Computed values

In experiments on In2S3 (R-3c), a = 6.561, c = 17.57 Å (diffraction). In experiments on In2S3 (I41/amd), the density is 4.63 g/cm³.
Q: What does DFT-PBEsol give for ε-indium sulfide?
A: The lattice constant a is 6.566 Å, the lattice constant c is 17.58 Å, the density is 4.946 g/cm³ and the mean distance to the nearest neighbour is 2.555 Å.

Q: What does DFT-r2SCAN give for ordered CdSe₀.₂₅Te₀.₇₅ (Cm)?
A: The computed smallest direct gap is 0.922 eV.

Q: What does DFT-PBE give for sinoite (disilicon dinitride oxide)?
A: The computed smallest direct gap is 4.954 eV.

Measurements on unstrained LiAl (NaTl type, Fd-3m) find a band gap of 0 eV (metallic, no gap).
Q: What does DFT-PBEsol give for β-lithium aluminide (+1.5% biaxial strain parallel to (001), zero out-of-plane strain)?
A: The computed band gap is 0.00 eV.

Experimentally, TiO2 (P42/mnm) has a volume of 10.41 Å³/atom (diffraction).
Q: What does PET-MAD-S 1.6 (machine-learned potential) give for titanium dioxide (TiO₂) (P6₂22)?
A: The volume is 19.8 Å³ per atom.

Q: What does DFT (LDA) give for Pb3GeO4 (Cm) (at 3 GPa)?
A: The computed band gap is 1.36 eV.

Task: estimate the RPBE result for TaNbAl6 (P4/mmm) (+0.5% biaxial strain in the (001) plane).
Answer: density of states within about 0.2 eV of the Fermi level 0.133 states/eV per atom

Q: What does PBE+D3(BJ) give for W3MoSe4Te4 (Pmm2) (+2% uniaxial strain along [001])?
A: The longest distance from Mo to its first shell of neighbours is 2.731 Å and the mean transverse strain is -0.389 %.

Q: What does PBE+U give for Li₃Fe₄NbO₈ (C2/m)?
A: The volume is 10.2 Å³ per atom.

Q: What does MACE-MPA-0 (machine-learned potential) give for PbHfSi₃O₉ (P-6c2) (remark: without LO-TO splitting)?
A: The highest zone-center phonon is 1051 cm⁻¹.

In experiments on PtSe2 (P-3m1) at ambient pressure, the volume is 20.18 Å³/atom (diffraction).
Q: What does PBE+D3(BJ) give for 1T-platinum diselenide (2 GPa)?
A: The volume is 19.2 Å³ per atom.

Q: What does PET-MAD-S 1.6 (machine-learned potential) give for In2Al5BN8 (P3m1) (remark: without LO-TO splitting)?
A: The highest zone-center phonon is 1156 cm⁻¹.

Task: estimate the DFT (LDA) result for SnHfO₄ (Cmmm) (remark: without LO-TO splitting).
Answer: highest zone-center phonon 778 cm⁻¹

Task: estimate the MACE-MPA-0 (machine-learned potential) result for ordered Ga₀.₈Al₀.₂P (I-4).
Answer: volume 20.9 Å³ per atom

Q: What does DFT-PBEsol give for SrMgH4 (Cmc21) (at 4 GPa)?
A: The computed band gap is 2.27 eV.

Q: What does DFT-PBEsol give for wurtzite indium arsenide (biaxial ε_∥ = +1%, (0001) plane)?
A: The energy relative to the unstrained cell is 1.724 meV/atom and the mean in-plane stress, positive in tension is 1.154 GPa.

As measured, WS2 (R3m) has a smallest direct gap of 2.06 eV (3R, 77 K, A exciton transition energy, exciton binding not added).
Task: estimate the rev-vdW-DF2 result for 3R-tungsten disulfide.
Answer: computed smallest direct gap 1.885 eV

As measured, KO3Cl (P21/m) has a band gap of 8.0 eV (reflection and photoemission yield spectra).
Q: What does HSE06@PBE give for high-pressure rhombohedral KO₃Cl?
A: The computed band gap is 6.67 eV.

Q: What does DFT-PBEsol give for Cu₃In₂AlO₆ (C2/m)?
A: The electron effective mass is 0.50 electron masses.

Task: estimate the PBE+D3(BJ) result for B₄N₃P (Pmm2).
Answer: volume 10.4 Å³ per atom

As measured, unstrained Cu2O (Pn-3m) has a volume of 12.97 Å³/atom (diffraction).
Task: estimate the MS2 result for cuprous oxide (Cu₂O) (Pn-3m) (biaxial ε_∥ = -1.2%, (001) plane).
Answer: volume 12.8 Å³ per atom

Q: What does MACE-MPA-0 (machine-learned potential) give for TiVFe₂ (P4/mmm)?
A: The volume is 12.4 Å³ per atom.

Task: estimate the WC result for rutile germanium dioxide (P4₂/mnm) (uniaxially strained by -0.8% along [100]).
Answer: electron effective mass 0.20 electron masses

Q: What does DFT-PBEsol give for RuIrCuPt (P4mm)?
A: The resistivity times mean free path, ρλ (in the basal plane) is 6.757 10⁻¹⁶ Ω m² and the resistivity times mean free path, ρλ (along c) is 11.95 10⁻¹⁶ Ω m².